formula; space group; system; experimental value; method; remark; result
Ga4TiBa; P6/mmm, #191; -; -; r2SCAN; -; "density of states N(E) averaged over approximately E_F ± 0.2 eV 0.432 states/eV per atom; degree of spin polarisation around E_F 2.87 %; maximum local spin moment 1.133 μB"
vanadyl molybdate; -; sheet, uniaxial strain of -1% in the sheet plane, transverse to the shortest primitive vector; -; PBEsol; -; "density of states N(E) averaged over approximately E_F ± 0.2 eV 0.224 states/eV per atom; degree of spin polarisation around E_F 26.43 %; total energy per atom referenced to zero strain 0.216 meV atom⁻¹; uniaxial stress as force per unit width (positive for tension) -0.319 N/m"
PbHfPBr; -; sheet; -; PBE; -; density of states N(E) averaged over approximately E_F ± 0.2 eV 0.394 states/eV per atom
TiHfSi4; Amm2, #38; uniaxial strain ε = +1.5% along [100]; -; LDA (VWN); -; density of states N(E) averaged over approximately E_F ± 0.2 eV 0.243 states/eV per atom
HfTa2Nb2N5; I4mm; +1.5% biaxial strain in the (001) plane; -; PBE; doubtful; "density of states N(E) averaged over approximately E_F ± 0.2 eV 0.393 states/eV per atom; total energy per atom referenced to zero strain 11.25 meV atom⁻¹"
TaFeSe4; P-6m2, #187; -; -; LDA; -; "density of states N(E) averaged over approximately E_F ± 0.2 eV 0.695 states/eV per atom; degree of spin polarisation around E_F -14.62 %; maximum local spin moment 1.705 μB"
MoTiSe2Te2; P-6m2, #187; at the lattice parameters of WMoSe2Te2; -; LAK; -; density of states N(E) averaged over approximately E_F ± 0.2 eV 0.436 states/eV per atom
collapsed tetragonal CaFe2As2; I4/mmm; -; plasma energy = 1.86 eV (single crystal, in the basal plane, 300 K, ab-plane reflectance); PBEsol; -; "density of states N(E) averaged over approximately E_F ± 0.2 eV 0.481 states/eV per atom; free-carrier plasma energy averaged over all directions 3.187 eV; basal-plane Drude plasma energy ħω_p 2.811 eV; Drude ħω_p (c-axis component) 3.829 eV; ρ_0λ averaged over transport directions 18.50 10⁻¹⁶ Ω m²; bulk resistivity × MFP, basal plane 22.65 10⁻¹⁶ Ω m²"
Al4Cu3Ni; Pmmm, #47; uniaxial strain ε = +3.6% along [100]; -; PBEsol; doubtful: the k-mesh, or the interpolation on it, may be too coarse; density of states N(E) averaged over approximately E_F ± 0.2 eV 0.214 states/eV per atom
IrSrPb2O6; Fm-3m, #225; P = 3 GPa; -; LDA; -; density of states N(E) averaged over approximately E_F ± 0.2 eV 0.534 states/eV per atom
hexagonal tantalum diboride; -; -0.75% (0001) biaxial strain; -; PBEsol; -; "density of states N(E) averaged over approximately E_F ± 0.2 eV 0.321 states/eV per atom; avg. Fermi velocity v_F 8.998 10⁵ m/s; total energy per atom referenced to zero strain 1.804 meV atom⁻¹; mean in-plane stress σ_∥ (positive = tensile) -4.487 GPa"
Ni2RuPtSi4; Pm, #6; -; -; r2SCAN; -; density of states N(E) averaged over approximately E_F ± 0.2 eV 0.269 states/eV per atom